First-principles data

B₃NAsSb (space group P3m1, trigonal)
functional: PET-MAD-S 1.6 (machine-learned potential)
volume: 13 Å³/atom

manganese iron chromium oxide (Mn₃FeCr₂O₈) (space group R3̄m, rhombohedral)
functional: PBE+U
volume: 12 Å³/atom

ordered Hf₀.₂₅Ti₀.₇₅O₂ (space group Immm, orthorhombic)
functional: MACE-MPA-0+D3(BJ) (machine-learned potential)
volume: 11 Å³/atom

Ce-Zr compound CeZr (space group R3̄m, rhombohedral)
functional: TPSS
volume: 25 Å³/atom

ordered Ge₀.₉Si₀.₁ (space group I4̄m2, tetragonal), -1.2% biaxial strain in the (001) plane
functional: GFN1-xTB (tight binding)
volume: 24 Å³/atom

Ni-Al compound Ni₃Al (space group P3̄m1, trigonal)
functional: SevenNet-0 (machine-learned potential)
volume: 12 Å³/atom

In5P2As2Sb (space group R3m)
functional: GFN1-xTB (tight binding)
volume: 29 Å³/atom

CuGeO₂ (space group P4/nmm, tetragonal)
functional: rev-vdW-DF2
volume: 13 Å³/atom

ordered Mg₀.₅Cd₀.₅Se (space group R3m, rhombohedral), at 4.5 GPa
functional: CHGNet 0.3.0 (machine-learned potential)
volume: 26 Å³/atom

Co3Pd2Ni2 (space group R3m)
functional: MACE-MPA-0 (machine-learned potential)
volume: 12 Å³/atom

Ca2NCl (space group R-3m), -1% uniaxial strain along [0001]
functional: PBE+D3(BJ)
volume: 18 Å³/atom

CsCl-type HfRu, -3% biaxial strain in the (110) plane
functional: GGA-PBEsol
volume: 16 Å³/atom
measured: unstrained HfRu (Pm-3m): volume = 16.90 Å³/atom (diffraction)

ordered InSe₀.₇₅S₀.₂₅ (space group Pm3̄m, cubic), +3% uniaxial strain along [111]
functional: GGA-PBEsol
volume: 24 Å³/atom

TiFePtNi (space group Pmmm)
functional: GGA-PBE
volume: 13 Å³/atom

HfMoN2 (space group P-3m1)
functional: GGA-PBEsol
volume: 11 Å³/atom

CdZnTe2 (space group P3m1), -3% uniaxial strain along [11-20]
functional: bond-order (force field)
volume: 30 Å³/atom

titanium germanide (TiGe) (space group F4̄3m, cubic)
functional: PET-OMAD-S (machine-learned potential)
volume: 24 Å³/atom

hafnium vanadium titanium oxide (HfV₂TiO₈) (space group Pm, monoclinic), at 8 GPa
functional: MACE-MPA-0 (machine-learned potential)
volume: 11 Å³/atom

rhombohedral SbI3 (space group R-3), at 8 GPa
functional: PBE+D3(BJ)
volume: 31 Å³/atom
measured: SbI3 (R-3) at ambient pressure: volume = 42.20 Å³/atom (diffraction)

Sr2ZrFeO6 (space group Fm-3m), +1.6% uniaxial strain along [110]
functional: GGA-PBE
volume: 13 Å³/atom

bismuth phosphide (BiP) (space group R3m, rhombohedral)
functional: MACE-MPA-0 (machine-learned potential)
volume: 26 Å³/atom

MgGeSe₂ (space group P3m1, trigonal)
functional: PET-MAD-S 1.6 (machine-learned potential)
volume: 26 Å³/atom

InGa7Se8 (space group P3m1), -1.5% biaxial strain in the (0001) plane
functional: MACE-MPA-0+D3(BJ) (machine-learned potential)
volume: 25 Å³/atom

InGaAl2Se6 (space group R3), +2% uniaxial strain along [11-20]
functional: WC
volume: 22 Å³/atom

Si₈C₃Ge₅ (space group Cm, monoclinic), +1.2% biaxial strain in the (001) plane
functional: PET-OMat-S (machine-learned potential)
volume: 17 Å³/atom

yttrium scandium indium nitride (YSc₂In₂N₅) (space group Imm2, orthorhombic), -2% biaxial strain in the (001) plane
functional: DFT-LDA
volume: 12 Å³/atom

ordered W₀.₂₅Mo₀.₇₅N (space group P2/m, monoclinic)
functional: GGA-PBE
volume: 10 Å³/atom

HfTiN (space group Pmn21)
functional: PET-OMAD-S (machine-learned potential)
volume: 13 Å³/atom

Mn-Fe-Co compound Mn₃Fe₉Co₄ (space group Pmmm, orthorhombic), -1.5% uniaxial strain along [001]
functional: MEAM (force field)
volume: 12 Å³/atom

IrNi7Si4 (space group P-3m1)
functional: revPBE
volume: 12 Å³/atom

In₄CN₃ (space group Pm3̄m, cubic)
functional: PET-MAD-S 1.6 (machine-learned potential)
volume: 13 Å³/atom

trigonal Te (space group P3121), +1.5% biaxial strain in the (10-10) plane
functional: PBE+D3(BJ)
volume: 32 Å³/atom
measured: unstrained Te (P3221): volume = 33.77 Å³/atom (diffraction)